First-principles data

At the MS0 level, a (11-20) slab of In3Ga2As4Sb (space group R3m) (8.5 Å thick layer) shows a theoretical bandgap energy of 1.09 eV.
At the HSE06 level, a thin film exposing the (110) face of YInBi2 (roughly 9 Å in thickness, outermost Y sites occupied by Sc) shows a theoretical bandgap energy of 0.00 eV.
According to TM, a thin film exposing the (10-10) face of La2Ir (roughly 11 Å in thickness, outermost La sites occupied by Lu) has a theoretical bandgap energy of 0.00 eV.
At the HISS level, PtAg2 (space group P2/m) shows a theoretical bandgap energy of 0.00 eV.
At the HSE06 level, a (100) slab of CsPbCl2Br (space group P4/mbm) (7.7 Å thick layer) shows a theoretical bandgap energy of 3.63 eV. In experiments on bulk CsPbCl2Br (alloy, Pnma), the band gap is 2.88 eV.
According to PBEsol, Ca2CrN3 (space group P-1) has a theoretical bandgap energy of 0.71 eV.
At the r2SCAN+rVV10 level, a (010) slab of Hf3Pd2NiGaAl2 (space group Amm2) (6.1 Å thick layer) shows a theoretical bandgap energy of 0.00 eV.
According to HSE06, the (110) surface of VO2 (space group Cmcm) (4.7 Å film) has a theoretical bandgap energy of 2.45 eV. In experiments on bulk VO2 (phase not stated), the band gap is 0.6 eV (insulating phase).
At the LDA level, a (100) slab of Al6PAs5 (space group C2) (17.9 Å thick layer) shows a theoretical bandgap energy of 0.92 eV.
At the PBEsol level, Nb3VB4 (space group Cm) shows a theoretical bandgap energy of 0.00 eV.
According to HSE06, a (010) slab of CuGe2As3 (space group Imm2) (11.8 Å thick layer) has a theoretical bandgap energy of 0.00 eV.
At the HISS level, a (10-10) slab of IrAl2 (space group P-62m) (12.3 Å thick layer) shows a theoretical bandgap energy of 0.00 eV.
At the HSE06+D3(BJ) level, HfSeHBr (space group R3m) shows a theoretical bandgap energy of 2.69 eV.
According to PBEsol, BaCa3Zn4Sn4 (space group C2/m) has a theoretical bandgap energy of 0.00 eV.
According to HSE06, a (11-20) slab of YNi2CuGa4 (space group R-3m) (4.1 Å thick layer) has a theoretical bandgap energy of 0.00 eV.
According to HISS, the (110) surface of MgHgTe2 (space group I-42d) (11.4 Å film) has a theoretical bandgap energy of 2.39 eV.